Formula, Symmetry, System, Functional, Remark, Result, measured
Ga3AlN2P2, P3m1, "substitutional Pb on the Al site (Pb_Al), 1 out of 4", DFT-PBEsol, -, lattice constant a 3.548 Å; lattice constant c 11.57 Å; mean distance from the doped site to its 4 nearest neighbours 2.363 Å; change in volume per atom 3.877 %, -
CdCl2-type nickel chloride, -, "ultrathin sheet, 3L", rev-vdW-DF2, -, magnetic moment 0.7 μB per atom, -
Si4GeC, Pm, -, DFT-PBEsol, doubtful, density of states within about 0.4 eV of the Fermi level 0.189 states/eV per atom, -
SnSeS(110) surface, Imma, 10.6 Å thin film, DFT-PBEsol, -, computed band gap 0.5 eV, "SnSeS (alloy, P-3m1): band gap 1.59 eV (nanostructure, diffuse reflectance)"
orthorhombic tridymite (SiO2), C2221, -, HSE06@PBE, -, computed widest gap near the Fermi level 7.348 eV; computed gap between filled and empty levels 7.348 eV, SiO2 (amorphous): band gap 9.1 eV
ScInO3, R-3, "neutral In vacancy (V_In), 40-atom supercell", DFT-PBEsol, -, net spin moment of the cell 3 μB; largest spin moment on one atom 0.458 μB, -
Ga2Al2N3P, P3m1, "(11-20) surface, 5.0 Å film", MACE-MPA-0 (machine-learned potential), -, surface energy 1.2 J/m², -
Al3InAsSb3, R3m, "(11-20) surface, 13.0 Å film", PBEsol+D3(BJ), doubtful: it includes the strain energy of another functional's geometry, surface energy 1.1 J/m², -
TaNbN2(010) surface, Imm2, 5.7 Å thin film, DFT (LDA), -, surface energy 3.7 J/m², -
Zr3Ta3Al2C4, P-3m1, "substitutional N on the C site (N_C) (site 2 of 2), 25% N substitution", DFT-r2SCAN, -, lattice constant a 3.183 Å; lattice constant c 19.52 Å; mean distance from the doped site to its 6 nearest neighbours 2.272 Å; change in volume per atom -1.331 %, -
zinc silicon nitride(11-20) surface, R-3m, 4.3 Å thin film, PBE+D3(BJ), -, work function 4.5 eV, -
Ti2HfCN2, I4/mmm, -, PET-MAD-S 1.6 (machine-learned potential), -, elastic constant C44 131.8 GPa; Poisson's ratio (Hill average) 0.241; longitudinal speed of sound in a polycrystal 7.599 km/s; transverse speed of sound in a polycrystal 4.438 km/s; elastic Debye temperature 666.7 K, -